{"compound": "rocksalt BaS", "system": "(111) biaxial strain, ε = +1.5%", "method": "GGA-PBEsol", "Poisson's ratio (Hill)": 0.256, "longitudinal wave velocity of the polycrystalline aggregate [km s⁻¹]": 4.215, "shear sound speed (polycrystalline) [km s⁻¹]": 2.415, "Debye characteristic temperature from elastic data [K]": 250.6}
{"compound": "Pt3Ir", "space_group": "P-6m2", "method": "GGA-PBEsol", "near-Fermi-level density of states (DOS, window half-width ≈ 0.2 eV) [states/eV per atom]": 1.749, "mean carrier speed at the Fermi energy [10⁵ m/s]": 3.139, "unscreened plasma energy averaged over polarisation directions [eV]": 6.798, "ωp (basal plane) [eV]": 7.075, "Drude plasma frequency for light polarized along c [eV]": 6.206, "orientation-averaged ρλ product [10⁻¹⁶ Ω m²]": 4.886}
{"compound": "Li2GeN2", "space_group": "I4/mmm", "method": "optB86b-vdW", "directionally averaged hole effective mass (harmonic mean) [m₀]": 1.136}
{"compound": "GaAl2Sb2As", "space_group": "I-4m2", "method": "GGA-PBEsol", "remark": "without LO-TO splitting", "highest-frequency Γ mode without LO–TO splitting [cm-1]": 344}
{"compound": "SnS2", "space_group": "I-42d", "method": "GGA-PBEsol", "theoretical Eg^dir [eV]": 1.754, "experimental value": "SnS2 (CdI2 type, P-3m1): smallest direct gap = 2.88 eV (single crystal, forbidden direct transitions, optical absorption)"}
{"compound": "alpha-GeTe", "system": "(0001) biaxial strain, ε = -1%", "method": "GGA-PBEsol", "B0 [GPa]": 46, "experimental value": "unstrained GeTe (R3m): bulk modulus = 49.9 GPa"}
{"compound": "ScInN2", "space_group": "P-4m2", "system": "(001) biaxial strain, ε = -0.5%", "method": "PET-MAD-S 1.6 (machine-learned potential)", "E_strained − E_unstrained [meV/atom]": 0.314, "average of the two in-plane principal stresses (tension taken as positive) [GPa]": -0.672}
{"compound": "alpha′-Ag3In", "system": "(001) biaxial strain, ε = -1.5%", "method": "MACE-MPA-0 (machine-learned potential)", "volume per atom [A^3/atom]": 18.8, "experimental value": "unstrained Ag3In (Pm-3m): volume = 17.79 Å³/atom (diffraction)"}
{"compound": "TaAs2", "space_group": "C2/m", "method": "optB88-vdW", "theoretical VBM–CBM gap [eV]": 0.00}
{"compound": "Al2PAs", "space_group": "I-42d", "method": "GFN1-xTB (tight binding)", "stiffness matrix element C44 [GPa]": 45.80, "Poisson's ratio (Hill)": 0.289, "empirical-model Hv [GPa]": 5.107, "longitudinal wave velocity of the polycrystalline aggregate [km s⁻¹]": 6.067, "shear sound speed (polycrystalline) [km s⁻¹]": 3.306, "Debye characteristic temperature from elastic data [K]": 395.2}
{"compound": "WC-type NbN", "method": "GGA-PBE", "frequency of the lowest Γ-point optical mode (negative values denote imaginary frequencies) [cm-1]": 502.3}
{"compound": "wurtzite ZnO", "space_group": "P63mc", "system": "at 8 GPa", "method": "PBE+D3", "volume per atom [A^3/atom]": 11.7, "experimental value": "ZnO (P63mc) at ambient pressure: volume = 11.90 Å³/atom (293 K, diffraction)"}
{"compound": "ferroelectric LiNbO3", "method": "GGA-PBE", "remark": "doubtful", "effective mass of electrons [m₀]": 1.14}
{"compound": "TiTaGe2", "space_group": "P4/mmm", "method": "GGA-PBEsol", "enthalpy of formation [eV/atom]": -0.27}
{"compound": "Li2CaGeO4", "space_group": "I-42m", "system": "(001) biaxial strain, ε = +1.5%", "method": "GGA-PBE", "volume per atom [A^3/atom]": 11.5, "experimental value": "unstrained Li2CaGeO4 (I-42m): volume = 10.89 Å³/atom (diffraction)"}
{"compound": "hcp Re", "space_group": "P63/mmc", "method": "LDA", "volume per atom [A^3/atom]": 14.3, "experimental value": "volume = 14.71 Å³/atom (diffraction)"}
{"compound": "AgAl", "space_group": "P-3m1", "method": "PET-OMAD-S (machine-learned potential)", "volume per atom [A^3/atom]": 16.3, "experimental value": "AgAl (R-3m): volume = 17.18 Å³/atom (diffraction)"}
{"compound": "cubic KZnF3", "system": "at p = 12 GPa", "method": "GGA-PBEsol", "remark": "without LO-TO splitting", "highest-frequency Γ mode without LO–TO splitting [cm-1]": 552, "experimental value": "KZnF3 (Pm-3m) at ambient pressure: highest zone-centre phonon = 408.1 cm⁻¹ (single crystal, infrared reflectivity at room temperature)"}
{"compound": "hcp Cd", "space_group": "P6_3/mmc", "method": "GGA-PBEsol", "near-Fermi-level density of states (DOS, window half-width ≈ 0.2 eV) [states/eV per atom]": 0.284, "mean carrier speed at the Fermi energy [10⁵ m/s]": 11.84, "shear modulus (VRH average) [GPa]": 10.37, "VRH Young's modulus [GPa]": 29.42, "stiffness matrix element C11 [GPa]": 84.55, "stiffness matrix element C12 [GPa]": 54.81, "experimental value": "shear modulus = 24 GPa (polycrystal, 298 K), Young's modulus = 49.9 GPa (isotropic), C11 = 121 GPa (hexagonal, single crystal, 293 K, isothermal), C12 = 39.5 GPa (hcp, single crystal, 300 K, adiabatic)"}
{"compound": "wurtzite SiGe", "space_group": "P6_3mc", "system": "(0001) biaxial strain, ε = -0.8%", "method": "GGA-PBE", "effective mass of electrons [m₀]": 0.26}
{"compound": "Al2PSb", "space_group": "P3m1", "system": "(0001) biaxial strain, ε = -1.5%", "method": "HSE", "theoretical VBM–CBM gap [eV]": 0.92}
{"compound": "MoZrN2", "space_group": "P4/nmm", "method": "SevenNet-0 (machine-learned potential)", "B0 [GPa]": 241}
{"compound": "β-PbF2", "method": "PET-OMAD-S (machine-learned potential)", "B0 [GPa]": 68, "experimental value": "bulk modulus = 60.17 GPa (fluorite, 298 K, adiabatic, from single-crystal elastic constants, resonance)"}
{"compound": "InGaAl2P4", "space_group": "I-42m", "method": "GGA-PBEsol", "enthalpy of formation [eV/atom]": -0.43}
{"compound": "TiSiC2", "space_group": "P-4m2", "method": "GGA-PBEsol", "remark": "doubtful", "lattice thermal conductivity in the c direction at room temperature [W m-1 K-1]": 48.56}
{"compound": "D022 TiAl3", "space_group": "I4/mmm", "method": "GGA-PBEsol", "enthalpy of formation [eV/atom]": -0.41, "experimental value": "formation enthalpy = -146.4 kJ/mol, or -0.3793 eV/atom (DO22, 298 K)"}
{"compound": "MgO", "space_group": "Fm-3m", "system": "-1% biaxial strain in the (001) plane", "method": "MACE-MPA-0 (machine-learned potential)", "E_strained − E_unstrained [meV/atom]": 1.849, "average of the two in-plane principal stresses (tension taken as positive) [GPa]": -3.149}
{"compound": "SiGeO4", "space_group": "Cmmm", "method": "GGA-PBEsol", "Debye characteristic temperature from elastic data [K]": 908.3}
{"compound": "zincblende AlAs", "system": "[111] axis strained uniaxially by +0.75%", "method": "LAK", "theoretical VBM–CBM gap [eV]": 2.17, "experimental value": "unstrained AlAs (zincblende, F-43m): band gap = 2.15 eV (300 K, indirect)"}
{"compound": "YGaN2", "space_group": "P-4m2", "method": "LDA", "directionally averaged hole effective mass (harmonic mean) [m₀]": 1.330}
{"compound": "pyrite-type FeTe2", "method": "LDA", "remark": "doubtful", "near-Fermi-level density of states (DOS, window half-width ≈ 0.4 eV) [states/eV per atom]": 0.287}
{"compound": "B2 MgAg", "system": "+4.5% (001) biaxial strain, out-of-plane dimension fixed", "method": "PET-MAD-S 1.6 (machine-learned potential)", "E_strained − E_unstrained [meV/atom]": 28.13, "average of the two in-plane principal stresses (tension taken as positive) [GPa]": 5.090}